| Compound | Symmetry | System | experimental value | Theory | Remark | Result |
|---|---|---|---|---|---|---|
| Pa4CuTl11F32 | Cm, no. 8 | - | - | PBE0 | - | V/N 19.9 Å3/atom |
| (100)-oriented C54 TiGe2 surface | - | - | - | PBEsol | - | work function φ 4.58 eV |
| (0001)-oriented Bi2Te3 surface | P-31c, no. 163 | - | Bi2Te3 (R-3m): ionisation energy = 5.3 eV (photoemission threshold) | r2SCAN+D4 | - | ionisation energy 5.46 eV |
| pyrochlore Y2Ge2O7 | Fd-3m, no. 227 | - | - | HSE06 | - | theoretical lowest direct bandgap 5.31 eV; theoretical band gap with SOC 5.19 eV |
| ReCuO4 | P-43m, no. 215 | - | ReCuO4 (I41cd): bulk modulus = 26 GPa (295 K, synchrotron X-ray diffraction in a diamond anvil cell with helium) | r2SCAN+U+rVV10 | - | bulk modulus K 89 GPa |
| SrO | R-3m | - | SrO (rocksalt, Fm-3m): bulk modulus = 88 GPa (adiabatic) | r2SCAN | - | bulk modulus K 92 GPa |
| (100)-oriented Zr2N surface | Fd-3m, no. 227 | - | - | r2SCAN | - | surface energy per unit area 1.52 J m⁻² |
| Sc6UC6 | R-3, no. 148 | - | - | r2SCANh | - | net spin moment 0.00 μB/atom |
| TlSi2O4 | R-3m, no. 166 | - | - | r2SCAN | - | enthalpy of formation -2.47 eV/atom |
| Ta4Ag3LiO12 | R3, no. 146 | neutral vacant O site | - | r2SCAN | - | change in total supercell magnetisation on introducing a vacancy 0.00 μB |
| ZrPtSn | F-43m | interstitial He | - | r2SCAN | - | total magnetic moment of the cell with one extra He atom relative to the pristine cell 0.00 μB |
| (011)-oriented Ga2Ni7O10 surface | P1, no. 1 | - | - | r2SCAN+U | - | surface energy per unit area 1.52 J m⁻² |
| Sn4Y18Rb3Se17 | P1, no. 1 | - | - | r2SCAN | - | D_calc 5.36 g/cm^3; decomposition energy (negative if stable) 7 meV atom⁻¹; crystal binding energy relative to isolated atoms 4.98 eV/atom; N(E_F) 0.27 per eV per atom |
| (211)-oriented InSc2Ge2 surface | P4/mbm, no. 127 | - | - | r2SCAN | - | work function φ 4.14 eV |
| WO2 | Pna21 | - | - | r2SCAN+U | - | net spin moment 0.00 μB/atom |
| TaLi3Cs4As4 | I-42m, no. 121 | - | - | r2SCAN+rVV10 | - | theoretical bandgap 1.43 eV |
| TlGa2B3O9 | P-62c, no. 190 | - | - | r2SCAN | - | ε_∞ (r2SCAN) 3.83 |
| (152)-oriented Al4Sb2Te3 surface | Imm2, no. 44 | - | - | r2SCAN+rVV10 | - | surface energy per unit area 0.63 J m⁻² |
| Pd6WY | P4/mmm, no. 123 | - | - | r2SCAN | - | shear elastic modulus 75 GPa; modulus of elasticity 196 GPa |
| La3YSi4O13 | P-1 | (010) surface | - | r2SCAN | perhaps lowered by a distortion | surface energy per unit area 0.88 J m⁻² |
| Mg3P2 | P42/nmc, no. 137 | - | - | r2SCAN | - | bulk modulus K 61 GPa |
| Ga7Ag16TlB8O32 | I-4, no. 82 | - | - | r2SCANh | - | maximum magnetic moment on an individual atom 0.43 μB; magnetization 0.00 T |
| K2H(CN) | R3m, no. 160 | (10-11) surface plane | - | r2SCAN+rVV10 | - | surface energy per unit area 0.34 J m⁻² |
| ScRbO2 | P63/mmc, no. 194 | - | - | DD-r2SCANH with spin-orbit coupling | - | difference between the lowest direct and fundamental band gaps (E_dir − E_g) in DD-r2SCANH 0.51 eV |
| Ba2Nb2O5N | Cmcm | - | - | r2SCAN | - | shear elastic modulus 72 GPa; modulus of elasticity 184 GPa |
| MgPdIn | F-43m | (111) surface | - | PBEsol | - | surface energy per unit area 0.85 J m⁻² |
| Cr3Ge2O7Cl3 | R3m, no. 160 | - | - | r2SCAN+U+rVV10 | - | energy lowering from the most stable collinear to a spiral spin structure 2.2 meV per magnetic atom; turn angle per unit length of the magnetic spiral 418 ° per nm; spin-spiral period 9 Å; departure from collinearity between the closest mutually rotated neighbouring moments in the spiral 60 degrees |
| SnLi2O3 | Fddd, no. 70 | - | - | G0W0 from r2SCAN (with r2SCAN's spin-orbit coupling added) | - | theoretical spin-orbit-corrected G0W0 minimum direct gap 6.06 eV; smallest vertical gap minus band gap by single-shot GW including spin-orbit effects 0.00 eV |
| CoFeSi | Pnma, no. 62 | dilute Cu solute | - | r2SCAN | - | ΔH_sol(Cu) 0.28 eV; enthalpy of solution of Cu at saturation 0.28 eV; volume change per Cu solute atom 1.7 Å³; heat of solution at saturation minus that from the element 0.00 eV |
| V6Sc9C14 | C2/m, no. 12 | compare: mixture | - | PBEsol | - | V_0 (PBEsol) 11.18 Å3/atom; energy of formation ΔE_f (GGA-PBEsol) -0.597 eV/atom |
| HfCuKTe3 | Cmcm, no. 63 | - | - | r2SCAN+rVV10 | - | D_calc 6.43 g/cm^3; decomposition energy (negative if stable) -25 meV atom⁻¹; crystal binding energy relative to isolated atoms 4.11 eV/atom |
| Pt2Ru3 | R-3m, no. 166 | - | - | r2SCAN | - | shear elastic modulus 129 GPa; modulus of elasticity 340 GPa |